Simulation summary

1. Cu2Al3 (P-3m1), antimony substituting for aluminum (6-fold site), 1 out of 18: DFT-LDA (remark: doubtful: it includes the strain energy of another functional's geometry) ΔE_sub 1.81 eV
2. Sr2Ni4SnSb3 (P-4m2), neutral tin antisite on the nickel site (site 1 of 3), simulation box of 30 atoms: r²SCAN D(E) averaged from about 0.4 eV below to about 0.4 eV above E_F 0.494 states/eV per atom
3. In6Ga2P3As5 (P1), neutral indium vacancy (site 5 of 6), simulation box of 32 atoms: HSE computed largest gap near E_F 0.727 eV, computed occupied-unoccupied gap 0.000 eV
4. (0001) Co2GaGe2 surface (P-3m1), 9.4 Å thin film: r2SCAN+rVV10 D(E) averaged from about 0.2 eV below to about 0.2 eV above E_F 0.532 states/eV per atom
5. Sc3VRu4 (R-3m), titanium substituting for vanadium, 1 out of 4: HSE D(E) averaged from about 0.4 eV below to about 0.4 eV above E_F 0.429 states/eV per atom
6. RhGa4 (P-421c), (001) surface, 6.5 Å film: GGA-PBEsol vacuum work function 4.49 eV
7. Y3FeAl3Sn2 (P-62m): GGA-PBEsol D(E) averaged from about 0.2 eV below to about 0.2 eV above E_F 0.453 states/eV per atom, modulus of rigidity (Hill average) 56.89 GPa, Hill Young's modulus E_H 139.0 GPa, elastic tensor component C11 134.2 GPa, elastic tensor component C12 46.37 GPa, elastic tensor component C13 57.99 GPa
8. CsSn2Br5 (Fmmm), neutral bromine vacancy (4-fold site), 32 atoms per supercell, pure elements as reference: r2SCAN+D3(BJ)-ATM (remark: doubtful: it includes the strain energy of another functional's geometry) formation enthalpy 3.47 eV
9. Al7As5Sb2 (Imm2): SevenNet-l3i5+D3(BJ) (machine-learned potential) modulus of rigidity (Hill average) 26.81 GPa, Hill Young's modulus E_H 70.66 GPa, Poisson's ratio (Hill) 0.318, calculated Vickers hardness (empirical relation) 4.048 GPa
10. ordered Sn0.5Ge0.2Si0.3 (Imm2): r²SCAN D(E) averaged from about 0.4 eV below to about 0.4 eV above E_F 0.092 states/eV per atom
11. Cs2WBr6 (Fm-3m): r2SCAN+D3(BJ)-ATM D(E) averaged from about 0.2 eV below to about 0.2 eV above E_F 1.328 states/eV per atom
12. ordered BaIn0.5Ga1.5 (Fmmm), neutral indium vacancy, 24 atoms per supercell, pure elements as reference: GGA-PBEsol formation enthalpy 1.45 eV
13. (110) Hf5MnFe4 surface (P4/mmm), 8.8 Å thin film: PET-OMat-S (machine-learned potential) specific surface energy 2.09 J m-2
14. (110) NiAlGe surface (F-43m), 3.9 Å thin film: MACE-MPA-0 (machine-learned potential) specific surface energy 1.22 J m-2
15. 1T-PtS2, lithium substituting for platinum, 1 out of 9: HLE17 (remark: doubtful: the moment doesn't fit the electron count, so bands are partly filled on this k-mesh) computed occupied-unoccupied gap 0.000 eV
16. Zr2Fe3Si (P6_3/mmc): HSE computed energy band gap 0.00 eV
17. PtNiO2 (R-3m): GGA-PBEsol (remark: not the ground state) magnetic moment 0.26 Bohr magnetons per atom
18. AgCNS (Pnnm), copper substituting for silver, 1 out of 8: evGW0@PBEsol computed largest gap near E_F 3.503 eV, computed occupied-unoccupied gap 3.503 eV; vs measured: AgCNS (C2/c): band gap 3.4 eV (powder, nanostructure, diffuse reflectance)
19. (001) wolframite InTaO4 surface (P2/c), 5.2 Å thin film: GGA-PBEsol ionization energy 6.95 eV
20. AgSbH4F2 (I4/mmm): r²SCAN volume 14.7 Å³ per atom
21. Mg6Ga5N (R-3c), aluminum substituting for gallium (10-fold site), 1 out of 10: r2SCAN+SOC ΔE_sub 0.41 eV
22. pyrochlore La2Sn2O7, tantalum substituting for lanthanum, 1 out of 8: DD-RSH-CAM (remark: doubtful: the moment doesn't fit the electron count, so bands are partly filled on this k-mesh) computed largest gap near E_F 3.607 eV, computed occupied-unoccupied gap 0.000 eV, net μ_spin per cell 1.5 μ_B, max. atomic spin moment m_s 0.467 μ_B; vs measured: undoped La2Sn2O7 (cubic, Fd-3m): optical gap 3.93 eV (hydrothermal powder, 13 nm crystallites, from absorption edge, UV-vis diffuse reflectance)
23. YGa2Sb (P4/mmm), germanium substituting for antimony, 1 out of 8: r²SCAN ΔE_sub 0.18 eV
24. (001) Na4UO5 surface (I4/m), 4.6 Å thin film: HISS+SOC conduction band minimum below the vacuum level 1.08 eV
25. Ag2Cd4Tl2S7Cl (P1), middle pair: r2SCANh computed largest gap near E_F 1.250 eV, computed occupied-unoccupied gap 1.250 eV
26. Ag3Hg (Pm-3m), aluminum substituting for mercury, 1 out of 8: HSE D(E) averaged from about 0.4 eV below to about 0.4 eV above E_F 0.221 states/eV per atom
27. YAlGeO5 (Pbam), bismuth substituting for germanium, 1 out of 4: r²SCAN ΔE_sub 4.57 eV
28. BaIrPtS5O (P1): SevenNet-0 (machine-learned potential) bulk modulus K 51 GPa
29. NiAu2 (C2/m): HISS magnetic moment 0.31 Bohr magnetons per atom
30. (10-10) TiRhP surface (P-62m), 21.5 Å thin film: GGA-PBEsol average distance from each atom to its closest neighbor 2.408 Å, film thickness measured between the outermost atomic centers 20.23 Å, shortest interatomic contact 2.320 Å
31. Sr2CaYMg8Pt4 (Cm): r2SCAN+SOC D(E) averaged from about 0.4 eV below to about 0.4 eV above E_F 0.514 states/eV per atom
32. NaScP2S6 (Fdd2), Bi substituting for S (site 2 of 3), 1 in 24: GGA-PBEsol net μ_spin per cell 1 μ_B, max. atomic spin moment m_s 0.264 μ_B